First-principles data

When Pt<sub>2</sub>LaZn (space group P4/mmm) is calculated with PW91, the θ<sub>D</sub> from the mean sound velocity is 182.8 K.
When Ti<sub>2</sub>Sn<sub>3</sub>O<sub>10</sub> (space group Cmmm) is calculated with MACE-MPA-0 (machine-learned potential), the θ<sub>D</sub> from the mean sound velocity is 576.9 K.
We ran PBE+D3 on Lu2AsBi (space group R-3m) and found that its θ<sub>D</sub> from the mean sound velocity is 230.1 K.
We ran GGA-PBE on bcc iron and found that its θ<sub>D</sub> from the mean sound velocity is 487.6 K. As measured, it has a Debye temperature of 470 K (compiled low-temperature limit).
When B<sub>5</sub>NP<sub>4</sub> (space group Cm) is calculated with PET-OMat-S (machine-learned potential), the θ<sub>D</sub> from the mean sound velocity is 1002 K.
When ZrSi2-type hafnium disilicide is calculated with MACE-MPA-0 (machine-learned potential), the θ<sub>D</sub> from the mean sound velocity is 485.1 K.
When Pb3Hf3N8 (space group Imm2) (on the lattice of Zr3Hf3N8) is calculated with GGA-PBE, the θ<sub>D</sub> from the mean sound velocity is 344.3 K.
We ran GGA-PBEsol on CaMg<sub>2</sub>Bi<sub>2</sub> (space group P-3m1) and found that its θ<sub>D</sub> from the mean sound velocity is 219.1 K.